Calculated properties

DFT (r2SCAN) predicts that S substituting for As in In3Al3P2As4 in C222 (6.25% S) has a calculated largest E_g near the Fermi energy of 1.506 eV and a calculated ε(lowest unoccupied) − ε(highest occupied) of 0.000 eV.
hybrid DFT (HSE06) gives S substituting for P in Ba2MgP2 in Ibam (1 in 12) a calculated largest E_g near the Fermi energy of 1.276 eV and a calculated ε(lowest unoccupied) − ε(highest occupied) of 0.000 eV.
r2SCAN+D3(BJ) gives the V_As^{×} defect (next to 3 Al and 1 Ga) in Ga2AlB2As5 in R3m, #160 (30-atom cell) a calculated largest E_g near the Fermi energy of 0.349 eV and a calculated ε(lowest unoccupied) − ε(highest occupied) of 0.000 eV.
DFT (PBEsol) predicts that the V_I^{×} defect (next to 2 Ag) in BaAgI3 in C2/m, #12 (30-atom cell) (remark: doubtful: the moment doesn't fit the electron count, so bands are partly filled on this k-mesh) has a calculated largest E_g near the Fermi energy of 2.062 eV and a calculated ε(lowest unoccupied) − ε(highest occupied) of 0.000 eV.
DD-r2SCANH predicts that a neutral Ni vacancy in CsNiBr3 in P63/mmc (30-atom cell) has a calculated largest E_g near the Fermi energy of 3.500 eV, a net spin magnetization integrated over the cell of 8 μB and a max. atomic spin moment m_s of 1.660 μB.
hybrid DFT (HSE06) predicts that the As_Ga^{×} defect (site 3 of 4) in ordered GaP0.875As0.125 in R3, #146 (32-atom cell) has a calculated largest E_g near the Fermi energy of 0.797 eV and a calculated ε(lowest unoccupied) − ε(highest occupied) of 0.797 eV.
r2SCANh gives chlorine at the aluminum position in Al$_{6}$Ge$_{5}$ in R-3c (1 of 24 replaced) a calculated largest E_g near the Fermi energy of 0.524 eV and a calculated ε(lowest unoccupied) − ε(highest occupied) of 0.524 eV.
PBE0@PBE gives the S_Te^{×} defect in ordered ZnS0.5Te0.5 in R3m, #160 (28-atom cell) a calculated largest E_g near the Fermi energy of 2.092 eV and a calculated ε(lowest unoccupied) − ε(highest occupied) of 2.092 eV. When undoped ZnS0.5Te0.5 (alloy) is measured, the band gap is 2.36 eV.
rVV10 predicts that the Cu_Pd defect in PdSe2O5 in C2/c, #15 (1 in 4) (remark: doubtful) has a calculated largest E_g near the Fermi energy of 0.510 eV.
DFT (r2SCAN) predicts that the S_Te^{×} defect in ordered Mg0.5Cd0.5S0.5Te0.5 in Pmm2, #25 (32-atom cell) has a calculated largest E_g near the Fermi energy of 1.513 eV and a calculated ε(lowest unoccupied) − ε(highest occupied) of 1.513 eV.
hybrid DFT (HSE06) gives Sr2CaPbTe4 in P2/m, #10 a calculated largest E_g near the Fermi energy of 2.771 eV and a calculated ε(lowest unoccupied) − ε(highest occupied) of 2.771 eV.
hybrid DFT (HSE06) predicts that the Se_S defect (site 3 of 3) in Cd3S2Te in Fdd2, #43 (1 in 8) has a calculated largest E_g near the Fermi energy of 1.623 eV and a calculated ε(lowest unoccupied) − ε(highest occupied) of 1.623 eV.
SCAN gives ordered In0.5Ga0.25Al0.25N in Amm2, #38 a calculated largest E_g near the Fermi energy of 1.053 eV and a calculated ε(lowest unoccupied) − ε(highest occupied) of 1.053 eV.
WC gives the V_Se^{×} defect in BaAu2SiSe4 in I222, #23 (32-atom cell) a calculated largest E_g near the Fermi energy of 1.157 eV and a calculated ε(lowest unoccupied) − ε(highest occupied) of 1.157 eV.
hybrid DFT (HSE06) gives the Ge_Al defect in johachidolite CaAlB3O7 (1 in 4) a calculated largest E_g near the Fermi energy of 4.054 eV, a calculated ε(lowest unoccupied) − ε(highest occupied) of 1.516 eV, a net spin magnetization integrated over the cell of 1 μB and a max. atomic spin moment m_s of 0.281 μB.
GFN1-xTB (tight binding) gives Ga substituting for Sn in Si5Ge4Sn in Cm (1 in 5) a calculated largest E_g near the Fermi energy of 0.236 eV and a calculated ε(lowest unoccupied) − ε(highest occupied) of 0.000 eV.
DFT-LDA predicts that Au substituting for Si in orthorhombic MgSiN2 in Pna21 (6.25% Au) has a calculated largest E_g near the Fermi energy of 2.642 eV and a calculated ε(lowest unoccupied) − ε(highest occupied) of 0.239 eV. In the lab, undoped MgSiN2 (Pna21) shows a band gap of 5.6 eV (X-ray emission and absorption).
hybrid DFT (HSE06) predicts that tetragonal InTe in I4/mcm (remark: doubtful) has a calculated largest E_g near the Fermi energy of 0.293 eV and a calculated ε(lowest unoccupied) − ε(highest occupied) of 0.293 eV. In the lab, it shows a band gap of 0.22 eV (polycrystal, optical absorption).
r2SCAN+rVV10 gives the V_Br^{×} defect in Cs2InCrBr6 in Fm-3m, #225 (30-atom cell) (remark: not the ground state) a calculated largest E_g near the Fermi energy of 0.564 eV and a calculated ε(lowest unoccupied) − ε(highest occupied) of 0.564 eV.
HISS+SOC predicts that the In_Al defect in ordered Ga0.75Al0.25N in Fmm2, #42 (1 in 4) has a calculated largest E_g near the Fermi energy of 4.157 eV and a calculated ε(lowest unoccupied) − ε(highest occupied) of 4.157 eV. Experiment gives Ga0.75Al0.25N (alloy) an optical gap of 4.2 eV (film, nanostructure, 10 K, approximate absorption edge, waveguide layer in GaN quantum dot heterostructure, photoluminescence excitation).
vdW-DF-cx gives the Pt_Si defect in magnesium metasilicate post-perovskite in Cmcm, #63 (1 in 6) a calculated largest E_g near the Fermi energy of 2.530 eV and a calculated ε(lowest unoccupied) − ε(highest occupied) of 2.530 eV. Measurements on undoped MgSiO3 (enstatite, Pbca) find a band gap of 8.8 eV (300 K, normal-incidence specular reflectance).
r2SCAN+D4 predicts that a neutral In vacancy (site 4 of 4) in In2GaP2As in Cm (36-atom cell) (remark: doubtful: the moment doesn't fit the electron count, so bands are partly filled on this k-mesh) has a calculated largest E_g near the Fermi energy of 0.595 eV and a calculated ε(lowest unoccupied) − ε(highest occupied) of 0.000 eV.
DFT (r2SCAN) predicts that the V_Hg^{×} defect (site 2 of 2) in ordered Mg0.2Cd0.4Hg0.4S in Imm2, #44 (30-atom cell) (remark: doubtful: the moment doesn't fit the electron count, so bands are partly filled on this k-mesh) has a calculated largest E_g near the Fermi energy of 1.193 eV and a calculated ε(lowest unoccupied) − ε(highest occupied) of 0.000 eV.
hybrid DFT (HSE06) gives the H_i^{×} defect in NaHgBiF6 in P3, #143 (27-atom cell) a calculated largest E_g near the Fermi energy of 3.076 eV, a calculated ε(lowest unoccupied) − ε(highest occupied) of 1.268 eV, a net spin magnetization integrated over the cell of 1 μB and a max. atomic spin moment m_s of 0.328 μB.
hybrid DFT (HSE06) predicts that Pb substituting for V in YVO4 in C2/c (1 in 4) has a calculated largest E_g near the Fermi energy of 3.429 eV, a calculated ε(lowest unoccupied) − ε(highest occupied) of 0.000 eV, a net spin magnetization integrated over the cell of 1 μB and a max. atomic spin moment m_s of 0.269 μB. When undoped YVO4 (I41/amd) is measured, the band gap is 3.8 eV.
hybrid DFT (HSE06) gives Cu substituting for Cd in CdZnGeO4 in Cmcm (1 in 4) a calculated largest E_g near the Fermi energy of 3.189 eV, a calculated ε(lowest unoccupied) − ε(highest occupied) of 3.189 eV, a net spin magnetization integrated over the cell of 1 μB and a max. atomic spin moment m_s of 0.791 μB.
mBEEF gives the Xe_i^{×} defect in BaPbOsO6 in P312, #149 (27-atom cell) a calculated largest E_g near the Fermi energy of 0.779 eV and a calculated ε(lowest unoccupied) − ε(highest occupied) of 0.624 eV.
r2SCAN+D4 gives the Ag_Mg defect in MgZn2S2Se in Cm, #8 (1 in 6) (remark: doubtful: the moment doesn't fit the electron count, so bands are partly filled on this k-mesh) a calculated largest E_g near the Fermi energy of 2.380 eV and a calculated ε(lowest unoccupied) − ε(highest occupied) of 0.000 eV.
r2SCAN0 predicts that calcium diiodide in R-3m, #166 has a calculated largest E_g near the Fermi energy of 5.605 eV and a calculated ε(lowest unoccupied) − ε(highest occupied) of 5.605 eV. When CaI2 (P-3m1) is measured, the band gap is 6.0 eV.
DD-RSH-CAM predicts that Cd substituting for Lu in fergusonite LuNbO4 in C2/c (1 in 4) has a calculated largest E_g near the Fermi energy of 4.418 eV, a calculated ε(lowest unoccupied) − ε(highest occupied) of 1.366 eV, a net spin magnetization integrated over the cell of 1 μB and a max. atomic spin moment m_s of 0.439 μB.
hybrid DFT (HSE06) predicts that the V_O^{×} defect in pyrope (Mg3Al2Si3O12) (80-atom cell) has a calculated largest E_g near the Fermi energy of 4.777 eV and a calculated ε(lowest unoccupied) − ε(highest occupied) of 4.777 eV. Experiment gives undoped Mg3Al2Si3O12 (pyrope, Ia-3d) a band gap of 8.7 eV (300 K, normal-incidence specular reflectance).
HSEsol predicts that the B_Si defect (site 1 of 2) in keatite (silicon dioxide) (1 in 12) has a calculated largest E_g near the Fermi energy of 5.363 eV, a calculated ε(lowest unoccupied) − ε(highest occupied) of 1.859 eV, a net spin magnetization integrated over the cell of 1 μB and a max. atomic spin moment m_s of 0.409 μB. As measured, undoped SiO2 (α-quartz, P3121) has a band gap of 8.9 eV.